Calculated properties

We ran TPSS on ordered In₀.₆Al₀.₄P₀.₆As₀.₄ in R3m ((0001) plane strained biaxially by -2.4%) and found that its computed direct band gap is 0.776 eV.
When Ni3PtAg5 in Imm2 (no spin) is calculated with BEEF-vdW, the DOS within ~0.4 eV of EF is 1.085 states/eV per atom.
We ran hybrid DFT (HSE06) on CoNi₂Sn₈ in P1̄ and found that its computed energy band gap is 0.00 eV.
We ran DFT (r2SCAN) on NbPtCu₄ in F4̄3m ((001) biaxial strain, ε∥ = +3.6%, ε⊥ = 0) and found that its nearest-neighbor distance averaged over all atoms is 2.559 Å, its minimum distance from Pt to its nearest neighbors is 2.818 Å and its longest Pt bond length in the first coordination shell is 2.997 Å.
When Ge₆SSe₄Te in Cm (at 4.5 GPa) is calculated with PET-OMAD-S (machine-learned potential), the mean atomic volume is 20.5 A^3/atom.
When Nb2Se3 (P21/m) is measured, a = 6.503, b = 3.434, c = 9.215 Å (diffraction, on the paper's own axes). When unstrained Nb2Se3 (Mo2S3 type, P21/m) is measured, the density is 7.012 g/cm³ (X-ray density, X-ray diffraction). When Nb2Se3 in P21/m (+3.6% biaxial strain in the (100) plane) is calculated with DFT (r2SCAN), the length of lattice vector a is 6.513 Å, the cell length b is 3.596 Å, the lattice parameter c is 9.618 Å, the mass per unit volume is 6.473 g/cm³, the nearest-neighbor distance averaged over all atoms is 2.584 Å and the minimum distance from Se to its nearest neighbors is 2.518 Å.
When Ta₆W in C2/m is calculated with DFT (r2SCAN), the minimum distance from W to its nearest neighbors is 2.782 Å and the longest W bond length in the first coordination shell is 2.805 Å.
When nickel titanate in R3 is calculated with vdW-DF2 (remark: doubtful: it includes the strain energy of another functional's geometry), the relative energy vs. the R32 ordering with 88% heteroatomic pairs is 8.747 meV per atom.
We ran DFT (r2SCAN) on In₅SiS₄ in I4/m and found that its formation enthalpy is -0.46 eV per atom.
We ran DFT (LDA) on C₁₀H₁₄N₄O₃ in P1̄ (at 2 GPa) and found that its electron band mass is 1.36 m0.
When MgRuCo2C in P4/mmm is calculated with SevenNet-0 (machine-learned potential), the elastic stiffness constant C44 is 23.88 GPa, the Poisson's ratio (Voigt–Reuss–Hill average) is 0.376, the longitudinal wave velocity of the polycrystalline aggregate is 5.552 km/s, the speed of sound (shear waves, polycrystal) is 2.478 km/s and the Debye temperature derived from elastic moduli is 367.9 K.
We ran OFR2 on TaAu₅ in P4/mmm (+1.5% uniaxial deformation along [100]) and found that its DOS within ~0.2 eV of EF is 0.433 states/eV per atom, its elastic strain energy is 1.212 meV per atom and its uniaxial stress (tension positive) is 1.577 GPa.